DFT results

[DFT-HSE06] scheelite SrWO4 (space group I41/a): computed bandgap energy = 6.18 eV
[HSE06 with spin-orbit coupling] SrPo (space group Fm-3m): computed bandgap energy = 1.37 eV
[DFT-r2SCAN] CsScTe3 (space group No. 63): computed bandgap energy = 0.11 eV
[DFT-HSE06] GeAs (space group P63/mmc): computed bandgap energy = 0.19 eV [experiment: GeAs (monoclinic layered, C2/m): band gap = 0.8 eV (single crystal, 77 K, scanning tunnelling spectroscopy)]
[DD-r²SCANH] CaC4O4 (space group No. 12): computed bandgap energy = 5.41 eV
[DFT-HSE06] Cs2Sr2(CO3)3 (space group I213): computed bandgap energy = 6.49 eV
[DFT-HSE06] Tl2BrF (space group No. 166): computed bandgap energy = 2.26 eV
[DFT-HSE06] SrAlGeH (space group No. 156): computed bandgap energy = 1.21 eV
[DFT-HSE06] BaTi2O5 (space group C2/m): computed bandgap energy = 3.37 eV [experiment: BaTi2O5 (C2): band gap = 3.4 eV (single crystal, optical absorption edge)]
[DFT-r2SCAN] LiRhAl2 (space group Fm-3m): computed bandgap energy = 0.00 eV
[DD-r²SCANH with spin-orbit coupling] LiBr2 (space group No. 139): computed bandgap energy = 3.88 eV
[DFT-HSE06] Be2SnAs2 (space group No. 164): computed bandgap energy = 0.00 eV